Simulation summary

compound; symmetry; theory; volume per atom [Å³ per atom]; lab value
hexagonal AcBr3; P63/m; r2SCAN+rVV10; 33.3; volume = 33.06 Å³/atom (diffraction)